Simulation summary

| formula | space group | system | method | remark | result | lab value |
|---|---|---|---|---|---|---|
| Ca3SeO6 | R-3 | - | r2SCAN0 | - | theoretical smallest direct gap 6.264 eV | - |
| chromium dioxide | R3m | - | DFT-LDA | without LO-TO splitting | highest zone-center phonon frequency 823 cm⁻¹ | CrO2 (P42/mnm): highest zone-centre phonon 682 cm⁻¹ (polarized Raman spectroscopy) |
| LaPdZnGe2 | I-4m2 | +2% biaxial strain in the (110) plane, other dimensions held | r²SCAN | without LO-TO splitting | highest zone-center phonon frequency 207 cm⁻¹ | - |
| zinc silicate | I-42m | - | rSCAN | doubtful: it includes the strain energy of another functional's geometry | formation energy -2.27 eV per atom | Zn2SiO4 (willemite, R-3): formation enthalpy -1636.5 kJ/mol (298 K) |
| Rb2CaF4 | I4/mmm | - | r²SCAN | - | density 3.476 g/cm³; mean distance to the nearest neighbour 2.363 Å; lattice constant a 4.418 Å; lattice constant c 14.05 Å; mean distance from the Ca site to its 6 nearest neighbours 2.220 Å | - |
| TaW4 | R-3m | +2% biaxial strain in the (11-20) plane | DFT-LDA | - | density of states within about 0.2 eV of the Fermi level 0.388 states/eV per atom; energy relative to the unstrained cell 18.44 meV/atom; mean in-plane stress, positive in tension 9.033 GPa | - |
| ordered In0.5Al0.5P | Pmm2 | - | GGA-PBEsol | - | volume 22.8 Å³ per atom | - |
| Ti2Se3 | R-3c | +0.5% biaxial strain in the (0001) plane | GGA-PBEsol | - | lowest optical phonon at the zone centre (negative if imaginary) 85.64 cm⁻¹ | - |
| CaYZn4 | Immm | - | HISS | - | theoretical band gap 0.00 eV | - |
| GaAlP2 | R-3m | +3% biaxial strain in the (0001) plane | GGA-PBEsol | - | lattice constant a 3.952 Å; lattice constant c 38.30 Å; density 3.051 g/cm³; mean distance to the nearest neighbour 2.323 Å; shortest distance from Al to its first shell of neighbours 2.426 Å; longest distance from Al to its first shell of neighbours 2.590 Å | - |
| PTO | P21/m | - | HSE | - | theoretical band gap 4.08 eV | - |
| mercury(II) cyanamide | P21/c | -1.2% uniaxial strain along [001] | HSE | - | theoretical smallest direct gap 3.390 eV | - |
| Na2Al2S3Se | C2 | - | GGA-PBEsol | - | mean electron effective mass 0.26 electron masses | - |
| Cs4H3Br | Pmmm | - | DFT-LDA | doubtful | hole mass (harmonic mean over directions) 0.705 m_e | - |
| BeSiBiSb | Cc | - | GGA-PBEsol | - | bulk modulus 57 GPa | - |
| Ba4CaO5 | I4/m | - | r²SCAN | - | mean electronic relative permittivity 3.874; long-wavelength refractive index (mean over directions) 1.968; birefringence (extraordinary less ordinary index) 0.003 | - |
| Ti3SnH | Pm-3m | - | r2SCAN+SOC | - | theoretical band gap 0.00 eV | - |
| LaCo2NiCu2 | Cccm | - | GGA-PBEsol | - | formation energy -0.07 eV per atom | - |
| InGa4AlAs6 | P3m1 | - | GGA-PBEsol | - | lowest optical phonon at the zone centre (negative if imaginary) 32.12 cm⁻¹; mean lattice thermal conductivity at 300 K 16.44 W/(m K); lattice thermal conductivity across the c axis at 300 K 19.26 W/(m K); mean lattice thermal conductivity at 300 K with a single isotope of each element 16.60 W/(m K) | - |
| CdAl4As4S | R3m | - | PET-OMat-S (machine-learned potential) | without LO-TO splitting | highest zone-center phonon frequency 439 cm⁻¹ | - |
| MgTl2O2 | R-3m | - | r2SCAN+D3(BJ) | - | hole mass (harmonic mean over directions) 0.637 m_e | - |
| NbRu2Cu | Fm-3m | - | HSE | - | density of states within about 0.2 eV of the Fermi level 0.988 states/eV per atom; mean Fermi velocity 3.477 10⁵ m/s; shear modulus (Hill average) 76.11 GPa; Young's modulus (Hill average) 206.6 GPa; elastic constant C11 303.4 GPa; elastic constant C12 210.4 GPa | - |
| BaScSiF | P4/nmm | +0.75% biaxial strain in the (100) plane | HSE | without LO-TO splitting | highest zone-center phonon frequency 318 cm⁻¹ | - |
| TaIr2Cu | I4/mmm | - | PET-MAD-S 1.6 (machine-learned potential) | - | shear modulus (Hill average) 85.22 GPa; Young's modulus (Hill average) 227.9 GPa; elastic constant C11 290.3 GPa; elastic constant C12 201.4 GPa; elastic constant C13 207.5 GPa; elastic constant C33 286.4 GPa | - |
| RaSrSTe | R3m | - | B3LYP | - | theoretical band gap 3.02 eV | - |
| KAuH2 | Immm | - | MS1 | - | theoretical smallest direct gap 1.589 eV | - |
| La2C | P-3m1 | - | r²SCAN | - | volume 27.9 Å³ per atom | - |
| digallium tritelluride | I41md | +1.5% biaxial strain in the (001) plane, other dimensions held | HSE | - | theoretical band gap 1.78 eV | unstrained Ga2Te3 (defect zincblende, F-43m): band gap 1.35 eV |
| corundum-type Ti2O3 | R-3c | - | r2SCAN+rVV10 | - | density of states within about 0.4 eV of the Fermi level 0.534 states/eV per atom | - |
| TiTaVRh | F-43m | - | GGA-PBEsol | - | formation energy -0.34 eV per atom | - |
| Ga2Al3P3Sb2 | Imm2 | - | r²SCAN | - | hole mass (harmonic mean over directions) 0.339 m_e | - |
| Ga4AlPSb4 | R3m | - | WC | - | density of states within about 0.2 eV of the Fermi level 0.039 states/eV per atom | - |